First-principles data

* wurtzite CuCl [P63mc], +2% uniaxial strain along [1-100], other dimensions held: PBE (remark: without LO-TO splitting) highest zone-center phonon 237 cm-1 [experiment: unstrained CuCl (F-43m): highest zone-centre phonon = 166 cm⁻¹ (4.2 K, inelastic neutron scattering)]
* SrPbO$_{3}$ (strontium plumbate) [I4/mcm]: PBE volume 15 Å³/atom [experiment: SrPbO3 (Pnma): volume = 14.54 Å³/atom (diffraction)]
* GaP [R-3m], +0.5% biaxial strain in the (11-20) plane: r2SCAN (remark: without LO-TO splitting) highest zone-center phonon 460 cm-1 [experiment: unstrained GaP (F-43m): highest zone-centre phonon = 364.2 cm⁻¹ (far-infrared ellipsometry)]
* Ni2In3 [P-3m1], +1% biaxial strain in the (11-20) plane: MACE-MPA-0 (machine-learned potential) volume 18 Å³/atom [experiment: unstrained Ni2In3 (P-3m1): volume = 17.65 Å³/atom (diffraction)]
* MoAl$_{5}$ [R-3c]: LDA density of states within about 0.4 eV of the Fermi level 0.251 states/eV per atom
* rhombohedral bismuth(III) selenide: PBE+D3(BJ) elastic constant C33 46.04 GPa, elastic constant C44 28.68 GPa, Poisson's ratio (Hill average) 0.245
* cubic perovskite BaMoO$_{3}$ [Pm-3m], +3% (110) biaxial strain: PBE+SOC density of states within about 0.2 eV of the Fermi level 0.401 states/eV per atom
* In$_{2}$GaBAs$_{4}$ [I-4]: PBEsol theoretical smallest direct gap 0.463 eV
* Bi-2212 (Bi$_{2}$Sr$_{2}$CaCu$_{2}$O$_{8}$) [I4/mmm]: LDA (remark: doubtful) density of states within about 0.4 eV of the Fermi level 0.171 states/eV per atom
* tetragonal LLTO (LiLaTi$_{2}$O$_{6}$): PBE theoretical band gap 2.0 eV
* SrGa$_{2}$ (strontium digallide) [P6/mmm], uniaxial [1-100] strain of +1.6%: PBEsol lowest optical phonon at the zone centre (negative if imaginary) 70.70 cm⁻¹
* PbBi$_{2}$TiO$_{6}$ [R3], -1% (0001) biaxial strain: PBEsol (remark: doubtful) electron effective mass 0.99 m_e